Simulation summary

1. gaseous Sn(SiH3)3, name: tris(silyl)tin: CCSD(T)//ωB97X-D3(BJ) (remark: not checked against measurements) VIE 7.46 eV, first adiabatic ionization energy 6.82 eV, vertical electron affinity 1.81 eV, adiabatic electron affinity EA_ad 2.61 eV, vertical detachment energy of the anion 3.38 eV
2. Si(001)-2×1 with H termination, reaction SnCl2(g) + H* → SnHCl2* (insertion in a surface bond) at a surface Si atom, cell area 2.36 nm²: r²SCAN+rVV10 (remark: not checked against measurements) E_ads before reaction (negative = bound) -0.63 eV, ΔE_rxn (separated reactants → product) -0.50 eV
3. acid-promoted hydrolysis of the Nb–N linkage in NbO(OH)2-NHNbO(OH)2, a molecular model of surface-oxidised niobium nitride, by H3O⁺ in the aqueous phase, 3 additional explicit water molecules, 1 M etchant, hydrolysis: LC-ωPBE-D3(BJ)/SMD//B3LYP-D4 (remark: this method missed its lab check; no saddle was found, so a constrained structure stands in for it; includes the metal's uptake of water; the metal may hold too few waters; forms with a further bridge, which can be much lower, were left out) free energy barrier to Nb–N bond breaking measured from the isolated reactants at 25 °C -33.9 kJ/mol
4. ScAuSi in No. 187: r²SCAN unit-cell parameter a 4.222 Å, cell parameter along the c axis 6.870 Å; vs measured: a = 4.212, c = 6.803 Å (diffraction)
5. hydroxylated m-HfO2(-111) with terminal and bridging OH coverages of 2.3 and 2.3 nm⁻², surface O atom (bonded to 2 Hf; accepting an H bond from N; 0.7 Å below the adsorbate-free surface's top heavy atom) beside reacted Sn(NMe2)4 (turned into C8H25N4Sn (with H from the slab, on Hf and O)), adsorption density 0.76 nm⁻²: r²SCAN on r²SCAN+rVV10 geometries (remark: other products may be lower) O Bader charge (ground state) -1.25 e, Bader charge of O with the core hole (hole charge included) -0.76 e
6. hydroxylated (-111) surface of monoclinic ZrO2 with 4.5 bridging OH groups per nm², C atom (in CHO2; bonded to H and 2 O) of reacted HCOOH (split into CHO2 (on Zr) and H (on O)), adsorption density 0.75 nm⁻²: PBEsol ΔSCF on r²SCAN+rVV10 geometries (remark: its lab check passed, but had no case like this; other products may be lower; less sure, as electrons probably drifted into a level that the hole pulls down) C 1s XPS binding energy referred to the vacuum level of the surface before adsorption and calibrated to a single measured peak 293.35 eV
7. Ru(0001)-p(2×2)-O (θ = 1/4, hcp sites), surface Ru atom (bonded to O and 9 Ru, and to N of the adsorbate; 1.1 Å below the adsorbate-free surface's top heavy atom; one of 2 alike) beside the adsorbed product of the step N2H4 → NHNH2* + H* (N2H4 dissociates at a bond to H), adsorption density 0.99 nm⁻²: r²SCAN+rVV10 (remark: the product may have lower forms) internuclear distance of the ruthenium-oxygen bond 2.05 Å, length of the shortest ruthenium–ruthenium bond 2.57 Å, maximum bond distance r_max(Ru–Ru) 2.87 Å, surface–adsorbate Ru–N bond length 2.08 Å
8. zinc-blende BP in No. 216, B-site As (As_B), +2 charge state, 1 × 10²⁰ defects per cm³, excluding phonon scattering by free carriers: PBEsol (partly with r²SCAN force constants) + T-matrix and Boltzmann transport (remark: the same calculation in r2SCAN missed its lab check on dopants that give free carriers; from a small supercell, whose images affect the defect strongly) κ_L reduction at 300 K 66 %, thermal resistivity increment ΔW (300 K) 3.9 m K/kW
9. AlN in P63mc, ordered alloy with B on 1 of 8 Al sites, wurtzite structure, neutral Al7BN8 cell of symmetry P3m1, in shear on (10-10) along [-12-10], other stresses relaxed: RPBE shear component of the Cauchy stress at an imposed shear strain of 12.5% 13.6 GPa
10. F–P bond scission of PF* to F* + P* over Mo(110): harmonic transition-state theory on r²SCAN+rVV10//rev-vdW-DF2 (remark: the same calculation in rev-vdW-DF2 missed its lab check on barriers) decadic logarithm of the forward rate coefficient in s⁻¹ at 200 °C 6.3, decadic logarithm of the forward rate coefficient in s⁻¹ at 300 °C 7.4, decadic logarithm of the forward rate coefficient in s⁻¹ at 400 °C 8.2, log10 of the site-normalized backward rate constant in s⁻¹ at unit coverages, 300 °C -3.0
11. gas-phase reaction Zr(NMe2)2(OH)2 → Zr(NMe2)(OH)2 + NMe2: a collision-limit estimate on CCSD(T)//PBE0-D3(BJ) (remark: not checked against measurements) log10 of the upper-bound first-order rate constant (s⁻¹) in the high-pressure limit at 200 °C -20.8, log10 of the upper-bound first-order rate constant (s⁻¹) in the high-pressure limit at 300 °C -13.9, log10 of the upper-bound first-order rate constant (s⁻¹) in the high-pressure limit at 400 °C -9.1
12. magnesium-doped Hf0.5Zr0.5O2 in the polar Pca2_1 phase, Mg on 6.25% of cation sites with compensating V_O on 3.12% of O sites, (111) film with ε_xx = ε_yy = +2% in the film plane, one quasirandom Hf15Zr15Mg2O62 supercell, monodomain, index 1 for the long axis, index 3 for the polarization direction relative to fluorite: PBEsol (remark: not checked against measurements) clamped-film piezoelectric coefficient d33,f along the film normal 3.90 pm/V
13. Si22C22O33H66 supercell representing low-k OSG (SiCOH) with one terminal methyl per Si, reaction Si-CH3 + HF → Si-F + CH4 of one molecule with one Si-CH3 bond, avg. over 3 typical bond sites: r²SCAN on r²SCAN+rVV10 geometries (remark: barely checked against measurements; the glass is a bond-switching model; probably about 0.2 eV too low, to judge by coupled cluster on molecules) transition-state energy relative to the gas-phase molecule and pristine glass 1.54 eV, E_a (from the molecule's lowest state next to the bond) 1.92 eV
14. P4mm PbTiO3(001) slab between two RuO2-terminated SrRuO3(001) electrodes held at the same potential, 25 cation planes thick, ending in PbO, cubic perovskite SrRuO3 strained to fit the film, abrupt single-domain model, planes counted from the interface that the polarization points away from: r²SCAN+rVV10 (remark: not checked against measurements) mean cation Bader charge q_Bader in cation plane 7 1.43 e, mean cation Bader charge q_Bader in cation plane 8 2.30 e, mean cation Bader charge q_Bader in cation plane 9 1.43 e, mean cation Bader charge q_Bader in cation plane 10 2.30 e, mean cation Bader charge q_Bader in cation plane 11 1.43 e, mean cation Bader charge q_Bader in cation plane 12 2.30 e
15. Ti-doped tetragonal HfO2 (P42/nmc) with 6.25% of the cation sites substituted, epitaxial constraint: polar phase (111), biaxial strain -1%, orientation of lowest energy for this phase, 1 SQS, Hf30Ti2O64: PBEsol (remark: the same calculation in r2SCAN+rVV10 missed its lab check; the tetragonal cell is distorted, and is tetragonal only on average) energy referenced to the polar Pca21 film 43.9 meV per formula unit
16. acid–base equilibrium [Ga(H2PO4)(H2O)5]²⁺ ⇌ H⁺ + [Ga(H2PO4)(OH)(H2O)4]⁺ in aqueous medium, ligand, in any protonation state: phosphate: DLPNO-CCSD(T)/CBS//B3LYP-D4 plus ωB97M-V/SMD solvation with no outer waters and a literature proton hydration energy (remark: the same calculation in ωB97M-V/SMD missed its lab check; the method's mean absolute error on like measurements is 4.4 log units) pK_a at 25 °C -1.0
17. aqueous-phase [Y(H3SiO4)(H2O)7]2+, dodecahedral, singlet, ligand bound by 1 O, protonated at O ×3; ligand, in any protonation state: silicate: B3LYP-D4/C-PCM with no outer waters interatomic distance from Y to the ligand's O donor atom 2.194 Å, d_min(Y–OH2) 2.404 Å, maximum Y–O distance to coordinated water 2.472 Å
18. C dangling bond (backed by three Si, a C adatom on the hollow site) near the interface of SiO2 on the polar faces of 4H-SiC (model 4), 0.4 Å into the amorphous SiO2 from interface 1, the Si face, (0001), of 4H-SiC against SiO2, Fermi level at the VBM of 4H-SiC, against H2 molecules: HSE06 (remark: one site in one model; not checked against measurements) E^f (q = +1), H-passivated site as reference 2.22 eV, E^f (q = 0), H-passivated site as reference 2.39 eV, E^f (q = -1), H-passivated site as reference 4.48 eV
19. outward diffusion of N at the Al-terminated γ-TiAl(110) surface, indices of the four-atom cell, 1.5 N atoms/nm², from its most stable site up to 2.15 Å deep to that on the surface: rev-vdW-DF2 (remark: not checked against measurements) pre-exp. factor (300 °C) 7.6e+12 s⁻¹
20. 4H-BiScO3, relaxed to zero stress: r²SCAN+rVV10 (remark: not checked against measurements; the 4H hexagonal cell's phonons weren't tested) E − E_perovskite 384.9 meV per formula unit
21. Hf-doped InGaZnO4 (R3m, 11.1% of Ga sites substituted, 1.4×10²¹ cm⁻³), ordered uncharged dopants in a crystal with separate gallium and zinc layers, r2SCAN-optimized lattice of the undoped material, spin-orbit effects ignored: HSE06 on r²SCAN geometries (remark: not checked against measurements) E_F − E_C 1.333 eV
22. Al in No. 225, isolated 1.38 nm thick (111) slab, 6 ML thick: r²SCAN geometry-optimised interlayer separation (layers 1 and 2 from the top) 2.323 Å, geometry-optimised interlayer separation (layers 2 and 3 from the top) 2.299 Å, geometry-optimised interlayer separation (layers 3 and 4 from the top) 2.321 Å
23. the gas-phase silylation TiF4 + SiH2Cl2 → Ti(SiHCl2)F3 + HF: ωB97X-D3(BJ) d(Ti-F) for the reacting bond of reactant 1 1.74 Å, Mayer bond order in reactant 1 of the Ti–F bond involved in the reaction 0.98, Ti partial charge in the first reactant (Hirshfeld scheme) 0.84 e, r(H-Si) for the reacting bond of reactant 2 1.47 Å, H–Si Mayer bond order in the second reactant (reacting bond) 0.94
24. beta-Si3N4, Si-site Tc (Tc_Si), lowest-energy structure taken separately for each charge: DD-r²SCAN (remark: the supercell may bias an open shell's anisotropy; not checked against measurements) formation energy sensitivity to equibiaxial tensile strain in the (001) plane for the defect with charge 0, ∂E_form/∂ε -135 meV/%, dE_f/dε for uniaxial stress ∥ [100] (ε > 0 in tension, q = 0, min. over orientations) -93 meV/%, highest slope of formation energy vs. tensile strain among defect orientations, uniaxial stress along [100], charge 0 8 meV/%
25. peroxide O-O bond arising from self-trapping of holes (net charge +2) in amorphous In-Ga-Zn-O with [In]:[Ga]:[Zn] = 1:3:6, on atoms within a few angstroms of one oxygen site at the valence band top, originally bonded to gallium at 1.86 Å, zinc at 1.92 Å and indium at 2.11 Å: r²SCAN (remark: a learned potential made the glass; not checked against measurements, and a related check on crystals missed; a single hole may be bound too weakly; one site in one model; a lower form of another sort isn't counted; the holes would rather be in the valence band) correlation energy U 0.10 eV
26. surface reaction NH2_ads → NH_ads + H_ads on HfN(100), Hf/N termination: RPBE//rev-vdW-DF2 (remark: not checked against measurements; the program warned about an electronic state) energy of reaction with all species adsorbed separately 0.33 eV
27. bilayer of MoSSe (Se-Mo-S from the bottom) on WSe2 sliding from AbA BcB to AbA CaC stacking, sites labeled bottom to top, uppercase for anions and lowercase for cations, strained to the same lattice parameter: LDA (remark: not checked against measurements) unit cell length a 3.216 Å, change in the electrostatic potential discontinuity, top-side minus bottom-side vacuum 117.3 mV, reversible 2D polarisation P_⊥ (half the absolute change in perpendicular dipole moment per unit area) 0.519 pC/m, sliding barrier (out of AbA BcB stacking) 18.40 meV per unit cell, sliding barrier per area (out of AbA BcB stacking) 2.054 meV/Å², energy barrier along the sliding pathway from the AbA CaC-stacked structure 17.85 meV per unit cell
28. In-Ga-Zn oxide (amorphous, 3:1:2 metal atomic ratio), Zn atom (bonded to 4 O; 2.91 Å from the defect) at an O vacancy (charge 0; the missing O was bonded to 1 In, 1 Ga and 2 Zn; nearest metals Ga at 1.7 Å, In at 1.9 Å, Zn at 2.4 Å, Zn at 2.9 Å and Zn at 2.9 Å): HSE06 on r²SCAN geometries (remark: such values missed their lab check; a learned potential made the glass; includes a lasting rearrangement of the glass) ⁶⁷Zn quadrupole coupling constant (C_Q) 19.9 MHz
29. methylated a-SiO2 (SiOCH model) with 2.8 Si-CH3 and 1.4 OH per nm², reaction OH* + CF3COOH → O2CCF3* + H2O, surface cell area 1.45 nm²: HSE06-D3(BJ)//r²SCAN+rVV10 (remark: not checked against measurements; one patch of a glass that a learned potential made; the slab may have a lower form) adsorbed-product state energy with respect to the isolated reactants -0.33 eV, reaction energy between isolated reactants and isolated products -0.01 eV, gaseous product desorption energy 0.32 eV
30. amorphous Ga2O3, Ga atom (neighbours O at 1.82, 1.86, 1.92, 1.99 and 2.21 Å; nearest metal Ga at 3.09 Å; 4.5 Å from the defect) at an O vacancy (charge +1; the missing O was bonded to 3 Ga; nearest metals Ga at 1.8 Å, Ga at 1.8 Å, Ga at 2.8 Å, Ga at 3.1 Å and Ga at 3.6 Å): HSE06 on r²SCAN geometries (remark: a learned potential made the glass; this form is never the stable one in HSE06) integrated s spin density within the atom's PAW sphere 0.004 electrons, p-projected spin density integrated over the atomic PAW sphere 0.003 electrons, local d spin magnetization in the PAW sphere 0.001 electrons
31. elementary step cyclo[C(CHCH3)CHCHCHCH]* + O* -> cyclo[C(CHCH2)CHCHCHCH]* + OH* on the Ni(111) surface: rev-vdW-DF2 (remark: not checked against measurements) energy of reaction with all species adsorbed separately 0.03 eV
32. cleavage of the Si–F bond in the Si(SiH3)3–F cluster model of halogen-etched silicon by OH⁻ in aqueous solution, 2 additional explicit H₂O, etchant at 1 mol L⁻¹, associative reaction path: LC-ωPBE-D3(BJ)/SMD//B3LYP-D4 (remark: this method missed its lab check; rough, as its top isn't a saddle) effective activation Gibbs energy at 25 °C (maximum rise above the lowest preceding minimum, reactants included) 35.9 kJ/mol, log10(k_Eyring/s⁻¹) per bond at 25 °C with 1 mol/L etchant 6.5